ordered Ba₀.₅Sr₀.₅TiO₃ (Fm3̄m) by PBE => largest normal-mode wavenumber at the simulation cell's Brillouin-zone center 749.7 cm⁻¹
WSeTe (P6̄m2), under -0.5% of biaxial strain in the (0001) plane by rev-vdW-DF2 => lattice parameter a 3.398 Å, c-axis length 13.65 Å
calcium diazenide (I4/mmm), point defect B_N, 1 in 16 by MS2 (remark: doubtful: it includes the strain energy of another functional's geometry) => substitution energy -0.20 eV
PbSnTe₂ (lead tin telluride) (P4/mmm), (1 1 0) facet, 9.6 Å film by r²SCAN => avg. NN distance rNN 3.115 Å, z_max − z_min of the slab's atomic positions 6.430 Å, shortest interatomic contact 3.025 Å
α-cristobalite silica(1 0 0) surface, 5.0 Å film by MS2 => calculated direct band gap 6.335 eV [expt.: bulk SiO2 (P42/mnm): optical gap = 8.75 eV (single crystal, 290 K, optical absorption threshold)]
BiSb₃Te₆ (Cm), point defect Te_Sb⁰ (site 2 of 3), 30-atom cell by PBE+D3(BJ) => mean outward displacement of first-shell atoms from the defect site 0.027 Å, maximum host-atom displacement 0.151 Å
CuPt-ordered In₀.₅Al₀.₅P by PBEsol => formation energy per atom -0.36 eV per atom
4H-gallium selenide, nanosheet, 1 layer by PBE0@PBE => calculated bandgap energy 3.55 eV [expt.: GaSe (P63mc): band gap = 2.3 eV (film, 3 layers, 77 K, scanning tunnelling spectroscopy)]
ordered Hf₀.₅Ti₀.₅N (P4/mmm) by MACE-MPA-0 (machine-learned potential) => V/N 10.8 Å3/atom
Ti4Cu2O (F-43m) by LDA (remark: doubtful: it includes the strain energy of another functional's geometry) => formation energy per atom -0.91 eV per atom
calcium cyanamide (R3̄m) by HSE06 => calculated largest energy gap near the Fermi level 4.825 eV, calculated E_LUMO − E_HOMO 4.825 eV
ordered Sc₀.₆Al₀.₁In₀.₃N (Amm2) by r²SCAN => mean nearest-neighbour (NN) distance of aluminum for a coordination number of 6 2.193 Å
LuScAlN₃ (lutetium scandium aluminum nitride) (Imm2), (0 1 0) facet, 4.5 Å film by r²SCAN => ionization potential 3.45 eV
SnCuO₂ (tin copper oxide) (P4/nmm), (1 0 0) facet, 3.8 Å film by PBEsol => density of states within about 0.2 eV of the Fermi energy 0.217 states/eV per atom
ordered Sn₀.₂₅Si₀.₇₅O₂ (Immm), point defect V_Si⁰ (6-fold site), 36-atom cell, from the pure elements by MACE-MPA-0 (machine-learned potential) => formation enthalpy 12.96 eV
ZrCuSiAs (P4/nmm), point defect Ge_Si, under +2% of biaxial strain in the (001) plane (on the ordered crystal's own axes), 25% Ge by r²SCAN => density of states within about 0.4 eV of the Fermi energy 0.182 states/eV per atom
AuCrS₂ (gold chromium sulfide) (R3̄m), (112̄0) facet, 7.1 Å film by HSE06 => calculated bandgap energy 1.35 eV
δ-titanium hydride(1 1 1) surface, 10.2 Å film by PBE => work function φ 4.15 eV
cobalt aluminide (R3̄m), point defect Ga_Co, 1 in 16 by optB88-vdW => density of states within about 0.4 eV of the Fermi energy 0.891 states/eV per atom, spin polarization near the Fermi level -18.77 %, total spin magnetic moment of the cell 6.27 Bohr magnetons, maximum local spin moment 0.564 Bohr magnetons
hexagonal cadmium telluride(101̄0) surface (P6₃mc), 15.9 Å film by r²SCAN+D4 => electron affinity (EA) 3.83 eV [expt.: CdTe (zinc blende, F-43m): electron affinity = 4.28 eV (300 K)]
2H-SiC (P63mc), neutral Si vacancy, 36-atom cell, Si-rich by PBE => formation enthalpy 7.50 eV
aluminum(1 1 1) surface (Fm3̄m), 9.2 Å film by LDA => density of states within about 0.2 eV of the Fermi energy 0.457 states/eV per atom
In₅AlAs₄P₂ (Pmm2) by PBEsol => formation energy per atom -0.23 eV per atom
Mg₃Ni₂₀B₆ (magnesium nickel boride) (Fm3̄m), point defect Mg_Ni⁰ (3-fold site), 29-atom cell by PBEsol => mean outward displacement of first-shell atoms from the defect site 0.136 Å, maximum host-atom displacement 0.266 Å